| formula | space group | theory | result | measured |
|---|---|---|---|---|
| Zr3Al | Pm-3m | MS2 | lattice constant a 4.362 Å | a = 4.372 Å (Cu3Au type) |
| monoclinic Ca$_2$AlTaO$_6$ | P2$_1$/c | RPBE | electronic part of the relative permittivity (ε$_{el}$) 4.27 | - |
| cubic NaI | Fm-3m | revPBE | cell volume per atom 37.3 Å³/atom | volume 33.90 Å³/atom (diffraction) |
| triclinic K$_2$Au$_2$SnS$_4$ | P-1 | rev-vdW-DF2 | cell volume per atom 26.9 Å³/atom | volume 26.85 Å³/atom (diffraction) |